Calculated properties

Calculations on a (0001)-oriented In2Te2Se surface in R-3m, no. 166 with r2SCAN meta-GGA yield an E_vac − EF of 5.6 eV. Calculations on TcV2Si in F-43m, no. 216 with DFT (PBEsol) yield a crystallographic density Dx of 7.38 g/cc, an energy above the convex hull of competing phases of 224 meV per atom and a density of states at the Fermi level of 1.08 per eV per atom. Calculations on a (20-21)-oriented Be4Zr2H3 surface in P6/mmm, no. 191 (alt. termination) with r2SCAN meta-GGA yield a surface energy per unit area of 1.9 J m-2. Calculations on Cd2SeS in P213 with HSE06 hybrid DFT yield a calculated Eg of 1.1 eV. Calculations on Zr3Be2Si2Bi2 in P-3m1, no. 164 with r2SCAN meta-GGA yield a calculated Eg of 0.0 eV. With r2SCAN meta-GGA, we obtain for IrKO4 in I41/a, no. 88 a calculated Eg^dir of 1.07 eV. Calculations on a (100)-oriented Sc7GaAs8O32 surface in C2/m, no. 12 with r2SCAN meta-GGA yield a surface energy per unit area of 0.9 J m-2. Calculations on zinc fluosilicate in R-3, no. 148 with HSE06 hybrid DFT yield a calculated Eg of 8.6 eV. With r2SCAN+rVV10, we obtain for a neutral Te monovacancy (VTe) in BiCa4Sr12As3Te10 in Pm, no. 6 a M_tot(with vacancy) − M_tot(pristine) of 0.00 μ_B. Calculations on HfMnCu6Sb6F42 in R-3, no. 148 with r2SCAN meta-GGA yield a maximum local magnetic moment of 4.21 μ_B, a net magnetization of 0.00 T and an E(lowest non-FM order) − E(FM) of -1 meV per magnetic atom. Calculations on InAuZn14S16 in I-42m, no. 121 with r2SCANh yield a calculated Eg of 2.3 eV. Calculations on Si5As6O25 in R3, no. 146 with r2SCAN meta-GGA yield a volume per atom of 13 Å³/atom. With HSE06+D3, we obtain for TbH2Cl in R-3m, no. 166 an E_f of -1.4 eV atom⁻¹. With r2SCAN meta-GGA, we obtain for a neutral N monovacancy (VN) in Zr6Hf6Mg2CaLi18N24 in C2/m, no. 12 (N-rich conditions) a ΔEf of 4.3 eV. Calculations on a (130)-oriented SnPbK2Br2Cl4 surface in P21/c, no. 14 with r2SCAN+rVV10 (remark: perhaps lowered by a distortion) yield a surface energy per unit area of 0.3 J m-2. Calculations on CsNi2SiO3(AsO4) in R-3 with r2SCAN+U+rVV10 yield a bulk modulus B0 of 83 GPa. Calculations on Mo4TaHf3C8 in P63/mmc, no. 194 with r2SCAN meta-GGA yield an E_f of -0.5 eV atom⁻¹. With r2SCAN+rVV10, we obtain for bismuth(III) oxychloride in R-3m, no. 166 a bulk modulus B0 of 35 GPa. In experiments on BiOCl (P4/nmm), the bulk modulus is 54 GPa (nanostructure, high-pressure X-ray diffraction). With r2SCAN+rVV10, we obtain for a (001)-oriented Bi4Sc5Te surface in I4/m, no. 87 a surface energy per unit area of 0.6 J m-2. Calculations on CdCu2O4 in Fddd, no. 70 with the study of doping limits (r2SCAN, against HSE06's band edges) yield an n-type doping limit (E_CBM − EF) of -0.40 eV and a Fermi-level limit for hole doping, measured upward from the top of the valence band of 0.55 eV. Calculations on Cu2ThTi2O7 in C2/m with HSE06 hybrid DFT yield a calculated Eg^dir of 2.03 eV, a bandgap calculated with spin–orbit coupling (SOC) of 2.03 eV, a crystallographic density Dx of 6.29 g/cc and an energy above the convex hull of competing phases of 47 meV per atom. With HSE06 hybrid DFT, we obtain for InSiAsO6 in P312, no. 149 a volume per atom of 10 Å³/atom. Calculations on Ru4SrCsAs4 in Cmmm, no. 65 with r2SCAN meta-GGA yield a magnetic moment per atom of 0.0 μB per atom. With r2SCAN meta-GGA, we obtain for ZnBiAsO6 in P-31c, no. 163 an E_f of -1.2 eV atom⁻¹. With a learned potential, on a structure that the potential relaxed and DFT didn't, we obtain for La3YNi4 in P3m1 a mean atomic volume of the structure optimised with a machine-learned potential and not with DFT of 24.63 Å³/atom, a MLIP formation energy (MLIP-relaxed structure, no DFT relaxation) of -0.245 eV atom⁻¹ and a MLIP energy above competing phases (MLIP-relaxed structure, no DFT relaxation) of 86 meV per atom. With an optimally tuned hybrid (PBE-based, with a spin-orbit correction), we obtain for Au2BaO4 in I41/a, no. 88 a calculated smallest vertical gap minus fundamental gap at the optimally tuned hybrid level of 0.01 eV. Calculations on Hg3Bi2OF10 in P1, no. 1 with r2SCAN+rVV10 yield a magnetic moment per atom of 0.0 μB per atom. With r2SCAN+rVV10, we obtain for TcBiO5 in P-1, no. 2 a crystallographic density Dx of 5.38 g/cc, an energy above the convex hull of competing phases of -10 meV per atom and a cohesive energy (E_coh) of 4.80 eV atom⁻¹. Calculations on Al8GaNb3 in Immm, no. 71 with DFT (PBEsol) yield a volume per atom of 16 Å³/atom. Calculations on Nb2Hf2Ge2C3 in R-3m, no. 166 with r2SCAN meta-GGA yield a calculated Eg of 0.0 eV. Calculations on OsCoGe2 in P21, no. 4 with r2SCAN meta-GGA yield a bulk modulus B0 of 185 GPa. With r2SCAN+U+rVV10, we obtain for CuSb6O8(SO4)2 in P-1 (remark: the magnetic order is undecided) a magnetic moment per atom of 0.0 μB per atom.